Crystal; Space group; System; Method; V/N [Å3/atom]; lab value
tetragonal BaTiO₃; P4mm, #99; +1.5% biaxial strain in the (001) plane; DFT-PBE; 13.6; unstrained BaTiO3 (P4mm): volume 12.86 Å³/atom (diffraction)
pyrite-type PtAs₂; -; -; DFT-PBEsol; 17.8; volume 17.70 Å³/atom (diffraction)